| Compound | Space group | System | Method | Remark | Result | observed |
|---|---|---|---|---|---|---|
| Ag16FeAl7B8O32 | P1 | - | r2SCAN | - | bulk elastic modulus 154 GPa | - |
| Si2BC2P | Cmc21 | - | HSE06 | - | calculated E_g (direct) 2.43 eV | - |
| Cu2HgSnS4 | I-42m | - | r2SCAN+rVV10 | - | E_form -0.39 eV atom⁻¹ | - |
| BaTb2O4 | Pnma | - | r2SCAN | - | degree of elongation of the equilibrium particle shape 1.14; particle flatness (Wulff model) 1.05; percentage of total facet area from the dominant form in the equilibrium morphology 25 %; area-averaged γ of the equilibrium crystal shape (ECS) 1.07 J m⁻²; formation energy of a 5 nm nanoparticle -3.447 eV atom⁻¹; sphericity of the Wulff shape 0.93 | - |
| Co8(HPO2Cl)(H2PO2)7Cl8·8H2O | P1 | - | r2SCAN+U+rVV10 | - | E_form -1.16 eV atom⁻¹ | - |
| ordered In0.25Ga0.25Al0.5Sb | I-42m | - | a fit to the RPA's screening (on r2SCAN's bands) | - | screening parameter μ 1.14 Å⁻¹ | - |
| Nd3TaN4 | C2/c | (20-1) facet | r2SCAN | on (20−1), with the saddle 0.35 eV below the gas | DFT-r2SCAN reaction barrier for NH3 dissociation starting from the free molecule and clean surface 0.00 eV | - |
| Zn3BeAlAsS4 | C2 | - | r2SCAN | - | cell volume per atom 19.1 A^3/atom | - |
| Zn3(BO3)F3 | P63/m | - | r2SCAN | - | density 4.80 g/cc; E_hull (compound itself excluded from the hull) 3 meV per atom; cohesive energy 4.50 eV atom⁻¹ | - |
| Au4NbSb4P7F48 | P1 | - | HSE06+D3 | - | net magnetic moment μ 0.00 μ_B/atom | - |
| Ga13Al14Ge2As27 | R3 | - | HSEsol | - | E_form -0.49 eV atom⁻¹ | - |
| NaTeO3 | P21/c | - | HSE06 | - | calculated energy gap 1.59 eV | - |
| ZrPt2 | Pnma | (013) facet | the study of adsorption in HSE06 (starting from r2SCAN's structures) | - | HSE06-calculated hydrogen adsorption energy ΔE_H -0.56 eV; adsorption energy E_ads of OH calculated with the HSE06 hybrid functional -1.47 eV; ΔE_ads(H) − ΔE_ads(OH) (HSE06) 0.91 eV | - |
| hafnium digermanide | P6222 | - | PBEsol | - | net magnetic moment μ 0.00 μ_B/atom | - |
| NaWO3 | Pm-3m | (210) facet | PBEsol | - | surface energy 1.46 J m⁻² | - |
| NaB6 | Cmmm | - | r2SCAN | - | E_form -0.04 eV atom⁻¹ | - |
| CaLaN | F-43m | - | r2SCAN+rVV10 | - | max. atomic moment 0.18 Bohr magnetons; net magnetization 0.21 T; modulus of the electron spin polarization P(E_F) 19 % | - |
| Co3NiSi8 | Pm-3m | H in an interstitial position | r2SCAN | - | binding energy E_b of one inserted H atom -1.02 eV; excess volume of the cell with one added H atom over the pristine cell 2.6 Å^3; ΔM_tot of the cell on adding one H atom 0.00 Bohr magnetons | - |
| KAcSiO4 | Pnma | - | r2SCAN | - | density 5.78 g/cc; E_hull (compound itself excluded from the hull) -62 meV per atom; cohesive energy 6.12 eV atom⁻¹ | - |
| Sc6Rh8Pb3 | P4/mmm | (001) facet | r2SCAN | - | r2SCAN molecular adsorption energy of H2O -0.11 eV | - |
| KCuZnTiSe3S | Ama2 | P atom occupying a S lattice site | r2SCAN, against HSE06's band edges | - | deepest defect transition level, from the nearer of the VBM and CBM 0.68 eV; acceptor level above the VBM 0.68 eV; defect capture barrier E_b (classical) 0.79 eV; acceptor-related emission peak energy 1.27 eV | - |
| beta-BaZn2As2 | - | - | r2SCAN+rVV10 | - | calculated energy gap 0.00 eV | band gap 0.23 eV (tetragonal ThCr2Si2-type (beta), ceramic, four-probe dc conductivity) |
| Bi2O2S | Pnnm | - | HSE06 | - | calculated energy gap 1.58 eV | - |
| Fe5Co9NiSi5 | Pmn21 | - | r2SCAN | the magnetic order is undecided | max. atomic moment 3.10 Bohr magnetons; net magnetization 1.53 T; modulus of the electron spin polarization P(E_F) 35 %; energy advantage of parallel spin alignment over the best alternative arrangement 1 meV per magnetic atom | - |